Q: What does r²SCAN give for Ti3Mo3PtAl [R3]?
A: The unit cell dimension a is 7.059 Å and the lattice parameter c is 8.657 Å.

Task: estimate the HSE06 result for substitutional platinum on the iridium site in IrPd3Al4 [R3] (1 of 4 replaced).
Answer: substitution energy -0.61 eV

Task: estimate the mBEEF result for substitutional cerium on the lanthanum site (19-fold site) in La2Ti2SiO9 [C2/m] (1 of 4 replaced) (remark: doubtful: it includes the strain energy of another functional's geometry).
Answer: substitution energy 0.51 eV

Q: What does PET-OMat-S (machine-learned potential) give for substitutional nickel on the cobalt site (next to 6 Co) in TiTa3Co7Cu [P3m1] (1 of 21 replaced)?
A: The substitution energy is 0.06 eV.

Task: estimate the r²SCAN result for a neutral vanadium-on-lithium antisite defect in Li2BaMnV2O8 [P-3] (42-atom cell, μi = μi(pure element)).
Answer: E_f 2.32 eV

Q: What does HSE06 give for substitutional gallium in nickel [Fm-3m] (1 of 27 replaced) (remark: doubtful: the cells may be in different spin or electronic states, so their differences needn't come from the stated change)?
A: The substitution energy is -2.84 eV.

Experimentally, bulk FeSi2 (beta (orthorhombic), Cmce) has a band gap of 0.81 eV (single crystal, 4 K, optical transmission).
Q: What does LDA give for a (110) slab of fluorite-type iron disilicide (thickness t = 7.6 Å)?
A: The calculated energy band gap is 0.00 eV.

Task: estimate the LDA result for a (100) slab of V2In [I4/mmm] (thickness t = 4.7 Å) (remark: doubtful: it includes the strain energy of another functional's geometry).
Answer: surface energy σ 2.12 J/m^2